DFT results

fluorite HfH2 (space group #225) was studied in PET-OMat-S (machine-learned potential), where its volume per atom equals 8.8 Å3/atom. In experiments on HfH2 (I4/mmm), the volume is 8.79 Å³/atom (diffraction).

Ti2WMoC4 (space group C2/m) (+2% biaxial strain in the (001) plane) was studied in r2SCAN, where its maximum first-shell Ti–neighbour separation r_max equals 2.204 Å and its strain component in the direction normal to (001) equals -0.977 %.

Within PBE, CuSbSe2 (space group #160) is found to have a formation energy from the elements of -0.01 eV atom⁻¹. Measurements on CuSbSe2 (Pnma) find a formation enthalpy of -98.5 kJ/mol (298 K, EMF).

SnPb4Te5 (space group #139) was studied in PET-OMAD-S (machine-learned potential) (remark: without LO-TO splitting), where its top zone-centre optical mode equals 109 cm-1.

Within PET-OMAD-S (machine-learned potential), WTaAs2 (space group #25) (uniaxially strained by -1% along [001]) is found to have a volume per atom of 16.4 Å3/atom.

VTiBa2O6 (space group #123) (uniaxially strained by +1% along [001]) was studied in PBEsol, where its volume per atom equals 12.3 Å3/atom.

AgCuO (space group Cmme) was studied in PBEsol, where its volume per atom equals 14.6 Å3/atom.

W3NbS3Se5 (space group #8) was studied in PBE+D3(BJ), where its volume per atom equals 19.2 Å3/atom.